DFT results

DFT-PBEsol gives ordered Na₀.₅Li₀.₅GeCl₃ in R3 (remark: doubtful) a c of 18.79 angstrom.
When unstrained MgSiAs2 (I-42d) is measured, a = 5.908, c = 10.6 Å. DFT-HSE06 gives chalcopyrite MgSiAs₂ (-3% (100) biaxial strain) a c of 10.37 angstrom, a D_calc of 3.722 g/cm^3, an average nearest-neighbor distance of 2.396 angstrom, a shortest Mg nearest-neighbour distance of 2.589 angstrom, a maximum distance from Mg to its first-shell neighbors of 2.597 angstrom and a (100) out-of-plane strain of 2.805 %.
HSE06+D3 predicts that N in Immm (at 3 GPa) (remark: doubtful: two programs disagree under rev-vdW-DF2) has a c of 4.419 angstrom and a relative volume change of -26.29 %.
DFT-r2SCAN gives mu-Ni₆Nb₇ (uniaxial strain ∥ [11̄00]: +2%) a c of 26.65 angstrom, a D_calc of 8.884 g/cm^3, an average nearest-neighbor distance of 2.548 angstrom, a shortest Nb nearest-neighbour distance of 2.540 angstrom, a maximum distance from Nb to its first-shell neighbors of 3.192 angstrom and an average Poisson strain of -0.564 %.
Experimentally, unstrained NbSi2 (C40, P6222) has a = 4.79, c = 6.58 Å and a density of 5.72 g/cm³ (X-ray density). DFT-r2SCAN gives C40 NbSi₂ (+1.5% (101̄0) biaxial strain) a c of 6.674 angstrom, a D_calc of 5.539 g/cm^3, an average nearest-neighbor distance of 2.605 angstrom, a shortest Nb nearest-neighbour distance of 2.638 angstrom, a maximum distance from Nb to its first-shell neighbors of 2.863 angstrom and a (101̄0) out-of-plane strain of -0.547 %.
DFT-r2SCAN predicts that BiSn₃Cu₄Ba₂ in P4̄m2 (+2% (100) biaxial strain) has a c of 11.10 angstrom, a D_calc of 7.370 g/cm^3, an average nearest-neighbor distance of 2.866 angstrom, a shortest Ba nearest-neighbour distance of 3.498 angstrom, a maximum distance from Ba to its first-shell neighbors of 3.950 angstrom and a (100) out-of-plane strain of -1.651 %.
DFT-PBEsol gives RhCo6Pt in P4/mmm (-4.5% biaxial strain in the (100) plane) a c of 6.860 angstrom, a D_calc of 12.12 g/cm^3, an average nearest-neighbor distance of 2.421 angstrom, a shortest Rh nearest-neighbour distance of 2.409 angstrom, a maximum distance from Rh to its first-shell neighbors of 2.557 angstrom and a (100) out-of-plane strain of 5.137 %.
DFT-r2SCAN gives ZnRuY₂C in P4/mmm (+1% (100) biaxial strain) a c of 3.909 angstrom, a D_calc of 6.131 g/cm^3, an average nearest-neighbor distance of 2.405 angstrom, a shortest C nearest-neighbour distance of 1.954 angstrom, a maximum distance from C to its first-shell neighbors of 1.954 angstrom and a (100) out-of-plane strain of -0.331 %.